First-principles data

Compound, Space group, System, Theory, Remark, Result, lab value
(110)-oriented cubic ZnSe surface, -, 11.9 Å thick, GGA-PBE, doubtful: it includes the strain energy of another functional's geometry, surface formation energy 0.31 J m⁻², "surface energy = 0.6 J/m² ((110) face, fracture energy, fracture experiments)"
trigonal SnGe2SeTe2, No. 156, -, rSCAN, -, calculated energy gap 0.44 eV, -
(100)-oriented orthorhombic Co2W2BAs surface, No. 31, 6.8 Å thick, DFT-LDA, -, work function φ 5.02 eV, -
hexagonal Co6MoTa, No. 187, "neutral cobalt vacancy (site 2 of 2), 24-atom cell, chemical potentials of the pure elements", DFT-LDA, doubtful: it includes the strain energy of another functional's geometry, E_form 2.42 eV, -
(0001)-oriented trigonal SnO2 surface, No. 152, 10.4 Å thick, GGA-PBEsol, -, conduction band minimum below the vacuum level 5.60 eV, SnO2 (P42/mnm): electron affinity = 4.8 eV
(010)-oriented orthorhombic FeB4 surface, No. 58, 5.3 Å thick, GGA-PBE, doubtful, surface formation energy 3.65 J m⁻², -
(100)-oriented tetragonal NiCoHfSi2 surface, No. 119, 7.4 Å thick, GGA-PBEsol, -, work function φ 4.52 eV, -
(0001)-oriented α-Fe2O3 surface, -, 8.8 Å thick, optB86b-vdW, doubtful, work function φ 4.15 eV, "work function = 5.4 eV (α, single crystal, (0001) face, polished and annealed)"
(11-20)-oriented hexagonal Ti2NBr surface, No. 187, 9.3 Å thick, GGA-PBE, -, calculated energy gap 0.00 eV, -
YSc2In3N6, C2/m, -, r²SCAN, doubtful, m_e* 0.22 m_0, -
rhombohedral Sb2STe2, No. 160, "isolated sheet, 3 layers thick", PBE+D3(BJ), doubtful, valence band maximum below the vacuum level 5.66 eV, -
(111)-oriented diamond-cubic Ge surface, -, 16.6 Å layer with hydrogen surface passivation, GGA-PBE, -, conduction band minimum below the vacuum level 4.22 eV, -
tetragonal InAgCs2Cl4F2, No. 139, -, GGA-PBEsol, doubtful: the cell and its end members may not have kept one structure, excess enthalpy over a mechanical mixture of Fm-3m Cs2AgInCl6 and Fm-3m Cs2AgInF6 22.70 meV/atom, -
(010)-oriented orthorhombic FeMoP surface, No. 62, 3.6 Å thick, GGA-PBE, doubtful: it includes the strain energy of another functional's geometry, surface formation energy 2.55 J m⁻², -
moncheite (PtTe2), -, "iodine-for-tellurium substitution, site fraction 1/18", rSCAN, -, electronic DOS in a window of about ±0.4 eV centered on the Fermi energy 0.368 states/eV per atom, -
trigonal WHfCN, No. 157, -, GGA-PBE, -, electronic DOS in a window of about ±0.4 eV centered on the Fermi energy 0.374 states/eV per atom, -
(100)-oriented orthorhombic Ga3In2Sb5 surface, No. 44, 4.4 Å thick, GGA-PBEsol, -, conduction band minimum below the vacuum level 3.87 eV, -
orthorhombic Sn2Si9Ge, No. 42, -, r²SCAN, -, V/N 23.7 Å3/atom, -
Sc2Y3AlN6, P2/m, "neutral Y vacancy (site 1 of 2), 24-atom cell", GGA-PBEsol, "doubtful: the moment doesn't fit the electron count, so bands are partly filled on this k-mesh", M_tot per cell 2.114 Bohr magnetons; largest local magnetic moment (spin contribution) 0.321 Bohr magnetons, -
cubic Li3Sb, No. 221, -, MACE-MPA-0 (machine-learned potential), -, V/N 18.7 Å3/atom, Li3Sb (Fm-3m): volume = 17.64 Å³/atom (diffraction)
monoclinic AlInSe2, No. 8, -, HSE06@PBE, -, calculated energy gap 1.79 eV, -
zinc-blende InP, F-43m, "(110) surface, 8.4 Å film", revTPSS, -, conduction band minimum below the vacuum level 3.89 eV, "electron affinity = 4.4 eV ((110) face, derived from the photoelectric threshold)"
TiHfTeSe3, -, isolated sheet, GGA-PBE, -, alloy formation energy referenced to the corresponding HfTiSe4 and HfTiTe4 sheets 3.388 meV/atom, -
ZrGeO4, I41/a, -, rigid-ion Morse (force field), -, V/N 10.5 Å3/atom, volume = 10.41 Å³/atom (diffraction)
monoclinic Ni2Cl3Br, No. 12, -, DFT-LDA, -, magnetic moment per atom 0.67 Bohr magnetons per atom, -
Al2PAs, P3m1, "(11-20) surface, 5.9 Å film", HSE06@PBE, -, conduction band minimum below the vacuum level 4.21 eV, -
Sn2TaS5Se, -, "neutral tin vacancy in a sheet, 36-atom cell, chemical potentials of the pure elements", PET-MAD-S 1.6 (machine-learned potential), -, E_form 2.58 eV, -
rhombohedral Ni4GeSi3, No. 146, -, AM05, -, V/N 11.5 Å3/atom, -
rock salt BiY, No. 225, "neutral yttrium vacancy, simulation box of 32 atoms", GGA-PBE, -, mean outward displacement of first-shell atoms from the defect site -0.058 Å; maximum host-atom displacement 0.058 Å, -
bcc Au, -, "manganese at a substitutional site, site fraction 1/32", r²SCAN, -, electronic DOS in a window of about ±0.4 eV centered on the Fermi energy 0.407 states/eV per atom, -
tetragonal CoF2, No. 136, -, HSE, doubtful, calculated maximum gap around the Fermi energy 5.004 eV, -
monoclinic Zn3Cd2SeTe4, No. 8, "neutral zinc antisite on the tellurium site (site 4 of 4), 30-atom cell, chemical potentials of the pure elements", DFT-LDA, doubtful: it includes the strain energy of another functional's geometry, E_form 3.63 eV, -